{"compound": "trigonal Co2NiSi3V3", "space_group": "P3m1", "method": "DFT-PBE", "formation energy from the elements [eV per atom]": -0.30}
{"compound": "SnGe4SeTe4", "space_group": "Cm", "method": "r2SCAN+rVV10", "unit-cell edge length a [Å]": 7.239, "unit cell dimension b [Å]": 4.177, "lattice parameter c [Å]": 18.25, "crystal density [g cm⁻³]": 6.062, "avg. NN distance rNN [Å]": 2.814, "β (conventional cell) [deg]": 97.55}
{"compound": "GeSi2", "space_group": "P-3m1", "method": "rSCAN", "CBM effective mass [m₀]": 0.28}
{"compound": "wurtzite zinc sulfide", "system": "ε_[11-20] = +2.4%, uniaxial", "method": "PW91", "volume per atom [Å^3/atom]": 20.3, "experiment": "unstrained ZnS (P63mc): volume 19.81 Å³/atom (diffraction)"}
{"compound": "orthorhombic GeSi3Sn2", "space_group": "Imm2", "system": "ε_[010] = -2%, uniaxial", "method": "GFN1-xTB (tight binding)", "strain energy [meV atom⁻¹]": 2.506, "uniaxial normal stress (compression negative) [GPa]": -1.565}
{"compound": "tetragonal ordered CdTe0.5Se0.5", "space_group": "P-4m2", "system": "-1.2% (110) biaxial strain", "method": "DFT-r2SCAN", "theoretical minimum direct energy gap [eV]": 0.913}
{"compound": "trigonal AlIr", "space_group": "P3m1", "system": "-1% (0001) biaxial strain", "method": "DFT-PBEsol", "electronic density of states near the Fermi level (within about 0.2 eV) [states/eV per atom]": 0.544}
{"compound": "tetragonal EuO6SrTi2", "space_group": "P4/mmm", "method": "DFT-PBEsol", "total magnetic moment per atom [μB/atom]": 0.68}
{"compound": "triclinic GaGeO7ScSi", "space_group": "P1", "system": "-1% (001) biaxial strain", "method": "optB88-vdW", "remark": "doubtful", "mh* (harmonic average over directions) [m₀]": 2.086}
{"compound": "Ru", "space_group": "Im-3m", "method": "DFT-PBEsol", "volume per atom [Å^3/atom]": 13.6, "experiment": "Ru (P63/mmc): volume 13.57 Å³/atom (diffraction)"}
{"compound": "cubic zirconium dihydride (ZrH2)", "space_group": "Fm-3m", "system": "in the unit cell of TiH2", "method": "DFT-PBE", "avg. NN distance rNN [Å]": 1.915, "mean Zr-site bond distance (CN = 8) [Å]": 1.915}
{"compound": "trigonal AuOSY", "space_group": "P3m1", "method": "DFT-PBE", "remark": "doubtful: it includes the strain energy of another functional's geometry", "formation energy from the elements [eV per atom]": -1.32}
{"compound": "NbWS4", "space_group": "P-6m2", "system": "-0.5% biaxial strain in the (0001) plane", "method": "PBE+D3(BJ)", "electronic density of states near the Fermi level (within about 0.2 eV) [states/eV per atom]": 0.417, "strain energy [meV atom⁻¹]": 0.787, "mean biaxial stress (tension positive) [GPa]": -1.383}
{"compound": "orthorhombic CoHf2Pt3Si4", "space_group": "C222", "method": "PET-OMat-S (machine-learned potential)", "formation energy from the elements [eV per atom]": -0.76}
{"compound": "tetragonal KMgN2Y", "space_group": "P-4m2", "system": "external pressure of 4 GPa", "method": "revPBE+SOC", "CBM effective mass [m₀]": 0.35}
{"compound": "rhombohedral ordered Si0.5Ge0.5", "space_group": "R-3m", "method": "GFN1-xTB (tight binding)", "volume per atom [Å^3/atom]": 23.0}
{"compound": "Al3B3N4P2", "space_group": "Amm2", "method": "PET-OMAD-S (machine-learned potential)", "remark": "doubtful: it includes the strain energy of another functional's geometry", "formation energy from the elements [eV per atom]": -0.27}
{"compound": "NaSrLaWO6", "space_group": "F-43m", "method": "revPBE", "theoretical minimum direct energy gap [eV]": 2.593}
{"compound": "cubic GaLi2Rh", "space_group": "F-43m", "system": "+3% (001) biaxial strain", "method": "DFT-PBEsol", "volume per atom [Å^3/atom]": 13.2, "experiment": "unstrained GaLi2Rh (F-43m): volume 13.72 Å³/atom (diffraction)"}
{"compound": "tetragonal Al2As3Ga", "space_group": "I-4m2", "system": "ε_[001] = +2%, uniaxial", "method": "DFT-PBEsol", "remark": "without LO-TO splitting", "highest phonon wavenumber at q = 0 (without LO–TO splitting) [cm^-1]": 384}
{"compound": "MoS4Se2W2", "system": "sheet", "method": "DFT-HSE06", "remark": "doubtful", "electron affinity [eV]": 3.91}
{"compound": "germanium (Ge)", "method": "GFN1-xTB (tight binding)", "remark": "without LO-TO splitting", "highest phonon wavenumber at q = 0 (without LO–TO splitting) [cm^-1]": 228, "experiment": "highest zone-centre phonon 301 cm⁻¹ (diamond type, Raman scattering)"}
{"compound": "trigonal CoOSeZn", "space_group": "P3m1", "method": "DFT-PBEsol", "volume per atom [Å^3/atom]": 15.7}
{"compound": "rhombohedral C2K2O6Zn", "space_group": "R-3m", "method": "MACE-MPA-0 (machine-learned potential)", "lowest zone-center optical phonon frequency (negative if imaginary) [cm^-1]": 46.22}